rhombohedral Sr₂InGa₃O₈ (R-3m) was studied in r2SCAN+D3(BJ)-ATM, where its heat of formation equals -2.25 eV/atom. Within SevenNet-0 (machine-learned potential), Y2BiSbO8 (Cmmm) is found to have a heat of formation of -2.17 eV/atom. Within MACE-MPA-0+D3(BJ) (machine-learned potential), rhombohedral KAg₃ZrSe₃S (R3m) is found to have a heat of formation of -0.69 eV/atom. monoclinic Mg₂Zn₄S₅Te (Cm) was studied in OFR2 (remark: doubtful: it includes the strain energy of another functional's geometry), where its heat of formation equals -0.98 eV/atom. monoclinic Ge₃AsP₂ (C2/m) was studied in LDA (remark: doubtful: it includes the strain energy of another functional's geometry), where its heat of formation equals 0.01 eV/atom. tetragonal NiAu₄Cu₂ (I4/mmm) was studied in HSE06, where its heat of formation equals 0.05 eV/atom. Sr2CdSb2 (Cmc21) was studied in PET-OMAD-S (machine-learned potential), where its heat of formation equals -0.86 eV/atom. Within r2SCAN+D3(BJ), a sheet of InGaSe3 (C2/m) (1 layer) is found to have a heat of formation of -0.57 eV/atom. Within BEEF-vdW, Zr3C2O (C2/m) (remark: doubtful: it includes the strain energy of another functional's geometry) is found to have a heat of formation of -1.57 eV/atom. Within r²SCAN, hexagonal Zr₄InSiC₂ (P-6m2) is found to have a heat of formation of -0.86 eV/atom. monoclinic InAlS₂ (C2) was studied in optB88-vdW (remark: doubtful: it includes the strain energy of another functional's geometry), where its heat of formation equals -0.98 eV/atom. Within PBEsol, tetragonal Ca₂Ta₂NiPd₁₁ (I4/mmm) is found to have a heat of formation of -0.49 eV/atom. triclinic BaAg₂SiSTe₃ (P1) was studied in PBEsol, where its heat of formation equals -0.60 eV/atom. tetragonal ScPd₇As₂ (I4/mmm) was studied in PET-OMat-S (machine-learned potential), where its heat of formation equals -0.59 eV/atom. Within r²SCAN, orthorhombic Sc₂HfZr₃Al₆ (Imm2) is found to have a heat of formation of -0.46 eV/atom. Within r2SCAN+SOC, MgLa2Al (Fm-3m) is found to have a heat of formation of -0.28 eV/atom. When Pd3In (I4/mmm) is measured, the formation enthalpy is -212.6 kJ/mol (powder, 320 K, liquid-tin solution calorimetry). orthorhombic Pd₃In (Pmmn) was studied in mBEEF (remark: doubtful: it includes the strain energy of another functional's geometry), where its heat of formation equals -0.48 eV/atom. monoclinic BaSrHf₂O₆ (Pm) was studied in MACE-MPA-0 (machine-learned potential), where its heat of formation equals -3.38 eV/atom. trigonal Pb₄Hg₄Se₇S (P3m1) was studied in PET-MAD-S 1.6 (machine-learned potential), where its heat of formation equals -0.43 eV/atom. Within PET-MAD-S 1.6 (machine-learned potential), Ru3Pd4 (C2/m) is found to have a heat of formation of 0.14 eV/atom. monoclinic Hf₂Ta₆Si₃Ge (C2) was studied in SevenNet-0 (machine-learned potential), where its heat of formation equals -0.57 eV/atom. Within PBEsol, hexagonal BaMo₃Se₃ (P6₃/m) is found to have a heat of formation of -0.86 eV/atom. Within r²SCAN, trigonal Ir₂Co₂PbGeO₁₂ (P31m) is found to have a heat of formation of -1.05 eV/atom. Within BEEF-vdW, trigonal NiPt₇Sn₈ (P-3m1) (remark: doubtful: it includes the strain energy of another functional's geometry) is found to have a heat of formation of -0.47 eV/atom.